We ran MACE-MPA-0 (machine-learned potential) on hexagonal Rb5AgTe3 [P-62m] (under an applied pressure of 2 GPa) and found that its volume is 42 Å^3/atom.
We ran DFT (PBE) on orthorhombic CoAgMgSb [Pmn21] and found that its volume is 17 Å^3/atom.
When LaPdInGa [Cmmm] is calculated with MACE-MPA-0 (machine-learned potential), the volume is 23 Å^3/atom.
We ran DFT (PBE) on Pb6SSe4Te [P-6m2] and found that its volume is 37 Å^3/atom.
We ran DFT (PBEsol) on orthorhombic KLaZr2O6 [Amm2] and found that its volume is 14 Å^3/atom.
When cubic PdNi2Sn [Fm-3m] is calculated with RPBE, the volume is 15 Å^3/atom.
We ran r2SCAN meta-GGA on Ga2AlSb3 [Pm] (+2% uniaxial strain along [001]) and found that its volume is 29 Å^3/atom.
When orthorhombic SiC3 [Imm2] (uniaxial strain ε = +3% along [100]) is calculated with GFN1-xTB (tight binding), the volume is 9 Å^3/atom.
When monoclinic gallium(III) sulfide is calculated with PET-OMAD-S (machine-learned potential), the volume is 21 Å^3/atom. As measured, it has a volume of 21.34 Å³/atom (294 K, diffraction).
We ran revPBE on Ti3AlC [Pm-3m] and found that its volume is 15 Å^3/atom.
When Rb3BiCl6 [Fm-3m] is calculated with DFT (PBEsol), the volume is 37 Å^3/atom.
We ran MACE-MPA-0 (machine-learned potential) on anti-K2NiF4-type Ca4As2O (uniaxial strain ε = +2% along [001]) and found that its volume is 24 Å^3/atom.
When monoclinic VFeP2S6 [C2] (-1% biaxial strain parallel to (001)) is calculated with rVV10, the volume is 19 Å^3/atom.
When stannite Cu2CoSiS4 (under an applied pressure of 2.5 GPa) is calculated with DFT (PBEsol), the volume is 16 Å^3/atom. In the lab, Cu2CoSiS4 (I-42m) at ambient pressure shows a volume of 17.87 Å³/atom (diffraction).
We ran PBE+D3(BJ) on rhombohedral indium monoselenide [R3m] and found that its volume is 29 Å^3/atom.
When hexagonal Co2Ni2SiGe [P-6m2] (under an applied pressure of 4 GPa) is calculated with MACE-MPA-0 (machine-learned potential), the volume is 11 Å^3/atom.
We ran DFT (PBE) on monoclinic BST50 [Pm] and found that its volume is 13 Å^3/atom.
When tetragonal Sn2SSe [P4/mmm] is calculated with DFT (PBEsol), the volume is 25 Å^3/atom.
When rocksalt zinc oxide (+3% biaxial strain parallel to (001)) is calculated with PBE+D3(BJ), the volume is 10 Å^3/atom. Experimentally, unstrained ZnO (P63mc) has a volume of 11.90 Å³/atom (293 K, diffraction).
When rhombohedral BiSb3Se3Te3 [R3m] (+1.6% biaxial strain parallel to (001)) is calculated with PBE+D3(BJ), the volume is 30 Å^3/atom.
We ran MACE-MPA-0 (machine-learned potential) on monoclinic Pb3Ti2SnO9 [Cm] (uniaxial strain ε = -3% along [001]) and found that its volume is 15 Å^3/atom.
When monoclinic SnGeSiS6 [Cc] (-2% biaxial strain parallel to (001)) is calculated with DFT (PBE), the volume is 25 Å^3/atom.
When tetragonal Ga2MoO6 [P42/mnm] is calculated with r2SCAN meta-GGA, the volume is 10 Å^3/atom.
When rhombohedral Mg2TiGeO6 [R3] (uniaxial strain ε = -1.6% along [0001]) is calculated with MACE-MPA-0 (machine-learned potential), the volume is 10 Å^3/atom.